Calculated properties

Q: What does EAM (force field) give for tetragonal W2AuAl5 [P4/mmm] (at 10 GPa)?
A: The volume is 15.9 Å³ per atom.

Task: estimate the DFT (LDA) result for Te3Cl2 [P21/c] (remark: doubtful).
Answer: hole eff. mass (directional harmonic avg.) 1.817 m₀

Task: estimate the DFT-r2SCAN result for alpha-Ti [P63/mmc] (at 4 GPa).
Answer: DOS within ~0.2 eV of EF 0.869 states/eV per atom and Fermi velocity averaged over the Fermi surface 3.246 10⁵ m/s

Q: What does HSEsol give for trigonal SrBiSbO6 [P312] (at 10 GPa)?
A: The computed lowest direct band-gap energy E_dir is 3.608 eV.

Task: estimate the DFT-PBE result for tetragonal Cu3Ni5 [I4/mmm].
Answer: ΔEf 0.04 eV/atom

Task: estimate the DFT (LDA) result for trigonal Sb2SSe2 [P3m1] (at 3 GPa).
Answer: computed E_gap 0.21 eV
As measured, Sb2SSe2 (alloy, Pnma) has a band gap of 1.25 eV (nanostructure, optical absorption).

Q: What does DFT (LDA) give for SnGe3Se8 [P-4] (remark: doubtful: it relaxed to a cell whose proportions differ from the given one's by over 8%)?
A: The hole eff. mass (directional harmonic avg.) is 0.264 m₀.

Task: estimate the DFT-PBE result for Pb2STe [Pm].
Answer: me* 0.67 m₀

Q: What does DFT-PBEsol give for monoclinic Ag5Cl4Br [C2/m] (+1.5% biaxial strain in the (001) plane)?
A: The computed lowest direct band-gap energy E_dir is 0.938 eV.

Task: estimate the vdW-DF2 result for Mg4Zn3O7 [R-3m] (R-3m order with 14% unlike pairs) (remark: doubtful: it includes the strain energy of another functional's geometry).
Answer: ΔE vs. R3m order 2.309 meV per atom

Q: What does DFT-PBE give for rhombohedral TaNbC2 [R-3m]?
A: The ΔEf is -0.64 eV/atom.

Q: What does DFT-PBE give for monoclinic AgSbBr4 [P2/m] (at 1 GPa)?
A: The volume is 31.2 Å³ per atom.